formula	symmetry	system	theory	volume [Å³ per atom]	observed
orthorhombic FeLaSi$_3$	Fmm2, #42	-	HSE06	16.7	-
tetragonal Cu$_2$AlNi	I$\bar{4}$m2, #119	-	r2SCAN	11.6	-
rhombohedral BiLi$_2$NaBr$_6$	R3, #146	-	AM05	28.5	-
rhombohedral Zn$_5$S$_3$SeTe	R3m, #160	-	r2SCAN	21.9	-
tetragonal CdPb$_6$Te$_7$	I4/mmm, #139	-	r²SCAN-L	34.3	-
orthorhombic Zn$_4$HgCdS$_2$Te$_4$	C222, #21	-	vdW-DF3-opt2	27.4	-
triclinic ScO$_2$ (scandium dioxide)	P$\bar{1}$, #2	+3% uniaxial strain along [001]	HSE06	11.0	-
monoclinic Na$_4$H$_2$O$_2$BrCl	Pm, #6	-	r²SCAN+D4	15.7	-
Ba4Zr3O10	I4/mmm	-	PBEsol	15.4	-
Mg4SSe2Te	P-4m2	-0.8% uniaxial strain along [110]	PET-OMat-S (machine-learned potential)	27.6	-
YNiB2	Amm2	at 6 GPa	PBEsol	12.8	-
tetragonal GaInLi$_2$Te$_4$	I$\bar{4}$, #82	-	MACE-MPA-0 (machine-learned potential)	31.9	-
rhombohedral Al$_4$NiLaGe$_2$	R$\bar{3}$m, #166	-1% biaxial strain in the (0001) plane	MACE-MPA-0 (machine-learned potential)	19.6	-
GaAl2N3	Imm2	-	PET-MAD-S 1.6 (machine-learned potential)	10.8	-
IrCu2	P-3m1	-	BEEF-vdW	13.3	-
TaW	Cmme	-	HSE06	16.8	-
hexagonal Ga$_2$PdPtTi$_2$	P$\bar{6}$m2, #187	-	TM	15.0	-
trigonal Sc$_2$C (discandium carbide)	P$\bar{3}$m1, #164	-0.5% biaxial strain in the (0001) plane	MS-PBEl	18.3	-
cadmium germanium phosphide chalcopyrite	-	-2% biaxial strain in the (110) plane	MACE-MPA-0 (machine-learned potential)	22.7	unstrained CdGeP2 (I-42d): volume 22.15 Å³/atom (diffraction)
cubic InRhTiMg	F$\bar{4}$3m, #216	-	TM	16.5	-
rhombohedral ZnGeO$_3$ (zinc metagermanate)	R$\bar{3}$c, #167	-	PBEsol	11.0	-
orthorhombic Ni$_2$Rb$_3$CsO$_4$	Amm2, #38	-	SevenNet-l3i5 (machine-learned potential)	24.7	-
trigonal Ca$_2$SrO$_3$	P$\bar{3}$m1, #164	at 6 GPa	rigid-ion Morse (force field)	13.9	-
cubic SnZn$_2$In	Fm$\bar{3}$m, #225	-	LAK	23.0	-